{"formula": "Zn2Cd3S2Te3", "sg": "Imm2, #44", "xc": "BEEF-vdW", "heat of formation [eV atom⁻¹]": -0.53}
{"formula": "MgMnSi", "sg": "P4/nmm", "xc": "PET-OMat-S (machine-learned potential)", "heat of formation [eV atom⁻¹]": -0.26}
{"formula": "Cs3TaO2S2", "sg": "Imm2", "xc": "r2SCAN", "heat of formation [eV atom⁻¹]": -1.98}
{"formula": "Ni2YGe2", "sg": "P4/nmm, #129", "xc": "r2SCAN", "heat of formation [eV atom⁻¹]": -0.72}
{"formula": "CdAlPt4Ca4", "sg": "Pmmm, #47", "xc": "PBEsol", "heat of formation [eV atom⁻¹]": -0.84}
{"formula": "CuRh", "sg": "I41/amd, #141", "xc": "MACE-MPA-0 (machine-learned potential)", "heat of formation [eV atom⁻¹]": 0.06}
{"formula": "Ni2Fe5", "sg": "C2/m, #12", "xc": "TM", "remark": "doubtful: it includes the strain energy of another functional's geometry", "heat of formation [eV atom⁻¹]": 0.02}
{"formula": "Na2SrO2", "sg": "P-3m1", "xc": "RPA@r2SCAN", "remark": "doubtful: it includes the strain energy of another functional's geometry", "heat of formation [eV atom⁻¹]": -2.05}
{"formula": "Hg2SnSiAs4", "sg": "Aem2", "xc": "PET-OMAD-S (machine-learned potential)", "heat of formation [eV atom⁻¹]": 0.04}
{"formula": "HgAgS", "sg": "Ima2, #46", "xc": "TPSS", "remark": "doubtful: it includes the strain energy of another functional's geometry", "heat of formation [eV atom⁻¹]": 0.05}
{"formula": "Cd5Zn3Rb2P2As4", "sg": "Fmm2, #42", "xc": "PBEsol", "heat of formation [eV atom⁻¹]": -0.20}
{"formula": "UPtSn", "sg": "F-43m", "xc": "LDA", "heat of formation [eV atom⁻¹]": -0.34}
{"formula": "Cu2HfSSe2", "sg": "C2/m", "xc": "r2SCAN", "heat of formation [eV atom⁻¹]": -0.93}
{"formula": "Co4Ru2MoNb", "sg": "Cmmm, #65", "xc": "PBEsol", "heat of formation [eV atom⁻¹]": -0.11}
{"formula": "PtTiS3Se", "sg": "Pm, #6", "xc": "RPA@r2SCAN", "heat of formation [eV atom⁻¹]": -0.91}
{"formula": "C12H16CdN2Se8", "sg": "C2/m, #12", "xc": "r2SCAN+D3(BJ)", "heat of formation [eV atom⁻¹]": 0.06}
{"formula": "FeLuSi", "sg": "P-62m, #189", "xc": "HSE06", "remark": "doubtful: the cell isn't fully relaxed", "heat of formation [eV atom⁻¹]": -0.56}
{"formula": "SnPb3Se3Te", "sg": "Amm2, #38", "xc": "PET-MAD-S 1.6 (machine-learned potential)", "heat of formation [eV atom⁻¹]": -0.57}
{"formula": "Ga6P2BiSb3", "sg": "P3m1, #156", "xc": "r2SCAN", "heat of formation [eV atom⁻¹]": -0.19}
{"formula": "Au5Cr2Si", "sg": "Pbam, #55", "xc": "r2SCAN", "remark": "not the ground state", "heat of formation [eV atom⁻¹]": 0.01}
{"formula": "Cu2NiTi", "sg": "P21/m, #11", "xc": "r2SCAN", "heat of formation [eV atom⁻¹]": -0.14}
{"formula": "Sc4CoCu3", "sg": "Pmm2", "xc": "r2SCAN", "heat of formation [eV atom⁻¹]": -0.23}
{"formula": "PdCrSe4", "sg": "P2/m", "case": "spins ferromagnetic", "xc": "LDA", "remark": "doubtful: it includes the strain energy of another functional's geometry", "heat of formation [eV atom⁻¹]": -0.34}
{"formula": "Pt6Ba2Si", "sg": "C2/m, #12", "xc": "r2SCAN", "heat of formation [eV atom⁻¹]": -0.65}
{"formula": "MnPdHf", "sg": "I4mm, #107", "xc": "HSE06", "heat of formation [eV atom⁻¹]": -0.49}
{"formula": "Mo2STe3", "sg": "P3m1", "case": "P3m1 order with 18% unlike pairs", "xc": "LAK", "remark": "doubtful: it includes the strain energy of another functional's geometry", "heat of formation [eV atom⁻¹]": -0.35}
{"formula": "Ni2PdIn2", "sg": "P3m1", "xc": "PBEsol", "heat of formation [eV atom⁻¹]": -0.21}
{"formula": "Al2AgS4", "sg": "P-42m, #111", "xc": "AM05", "heat of formation [eV atom⁻¹]": -0.63}
{"formula": "RhHf", "sg": "Pmma, #51", "measured": "RhHf (Pm-3m): formation enthalpy -192 kJ/mol (give or take 0.023)", "xc": "r2SCAN", "heat of formation [eV atom⁻¹]": -0.88}
{"formula": "Hf4N3", "sg": "R-3m, #166", "xc": "PET-MAD-S 1.6 (machine-learned potential)", "heat of formation [eV atom⁻¹]": -1.67}
{"formula": "Zr3Hf3GeSi2", "sg": "P-62m, #189", "xc": "r2SCAN", "heat of formation [eV atom⁻¹]": -0.68}
{"formula": "Cu2ZnGeTe3Se", "sg": "P1", "case": "P1 order with 42% unlike pairs", "xc": "r2SCAN", "heat of formation [eV atom⁻¹]": -0.27}